compound; symmetry; case; measured; method; volume [A^3/atom]
indium phosphide; -; biaxially strained by +1.5% in the (001) plane; unstrained InP (F-43m): volume = 25.03 Å³/atom (diffraction); PET-MAD-S 1.6 (machine-learned potential); 26.0
SrZn2N2; P-3m1; -; -; DFT (PBE); 13.8
zinc oxide; -; uniaxial strain ε = +2.25% along [0001]; unstrained ZnO (P63mc): volume = 11.90 Å³/atom (293 K, diffraction); WC; 12.0
ScAlN2; P-4m2; +2% biaxial strain in the (001) plane; -; PET-OMAD-S (machine-learned potential); 12.4
B2 LuAu; -; biaxially strained by -1.5% in the (001) plane; unstrained LuAu (Pm-3m): volume = 21.35 Å³/atom (diffraction); DFT (PBEsol); 20.7
TiMoN2; P-6m2; -; -; DFT (PBEsol); 9.5
wurtzite AlN; P63mc; +1% biaxial strain in the (0001) plane; unstrained AlN (P63mc): volume = 10.43 Å³/atom (diffraction); DFT-LDA; 10.4
NbIr3; Pm-3m, #221; -; volume = 14.75 Å³/atom (diffraction); optB88-vdW; 15.1
B1 scandium arsenide; -; -; volume = 20.39 Å³/atom (diffraction); AM05; 19.8
TiCuAl; I4mm, #107; -; -; DFT (PBEsol); 14.1
NaInO2; R-3m; +3.6% biaxial strain in the (0001) plane; -; SevenNet-l3i5 (machine-learned potential); 13.6
Ca2NH; R-3m; -; Ca2NH (Fd-3m): volume = 16.28 Å³/atom (293 K, diffraction); PET-OMAD-S (machine-learned potential); 15.6